Calculated properties

crystal  symmetry  system  method  remark  electron affinity [eV]  measured
BAlN2 (11-20)  P3m1  7.1 Å film  hybrid DFT (HSE06)  -  2.15  -
InAl2As3 (11-20)  P3m1  4.1 Å film  WC  -  3.56  -
Ga3PAsSb  P3m1  (11-20) surface, 4.0 Å film  DFT (LDA)  -  3.95  -
tetragonal PbO  -  freestanding sheet, 2 layers  DFT (r2SCAN)  -  2.09  -
CdSnAs2 (11-20)  R-3m  4.0 Å film  DFT-PBEsol  -  3.98  CdSnAs2 (I-42d): electron affinity = 4.9 eV
Li2CaSiO4 (100)  I-42m  5.0 Å film  HSE06@PBE  -  2.67  -
cuprite Cu2O (111)  -  4.9 Å film  revPBE  -  4.17  Cu2O (cuprite, Pn-3m): electron affinity = 3.1 eV (300 K, approximate)
corundum-type Ga2O3 (0001)  -  9.0 Å film  HSE06@PBE  -  3.61  Ga2O3 (C2/m): electron affinity = 4 eV (approximate)
α-quartz BeF2 (0001)  -  8.7 Å film  DFT-PBEsol  -  2.64  -
Bi2O2Se (101)  I4/mmm  3.7 Å film  DFT-PBE  -  3.46  -
KRbAu2 (110)  Fm-3m  5.8 Å film  hybrid DFT (HSE06)  -  2.22  -
Si2N2O (110)  Cmc21  14.2 Å film  DFT-PBE  -  3.04  -
BN  Fmm2  freestanding sheet, 3 layers  HSE06@PBE  -  1.42  BN (cubic, F-43m): electron affinity = -0.3 eV
InGaAsSb (11-20)  P3m1  4.4 Å film  DFT-PBEsol  -  3.55  -
MgHg2Te3 (100)  I-4m2  9.2 Å film  DFT-PBEsol  -  4.14  -
Sb2S3  -  sheet  DFT-PBE  -  4.27  -
BaPbS2 (11-20)  R-3m  4.3 Å film  DFT-PBEsol  -  1.74  -
AgLiCl2 (10-10)  R-3m  5.4 Å film  DFT (r2SCAN)  -  3.35  -
alpha-Bi2Se3  -  freestanding sheet, 2 layers  HSE06@PBE  -  4.92  -
In2AlSb3 (100)  I-4m2  9.1 Å film  DFT (r2SCAN)  -  3.87  -
CdGeCl6  R3  freestanding sheet, 2 layers  PBE+D3  doubtful  5.23  -
BAlAsSb (11-20)  P3m1  3.8 Å film  DFT (LDA)  -  4.55  -
ZrGeO4 (010)  Cmmm  16.7 Å film  DFT-PBEsol  -  6.19  -
2H-WS2  P63/mmc  freestanding sheet, 2 layers  PBE0@PBE  -  3.30  WS2 (R3m): electron affinity = 3.62 eV (film, 1 layer, inverse photoemission with UPS)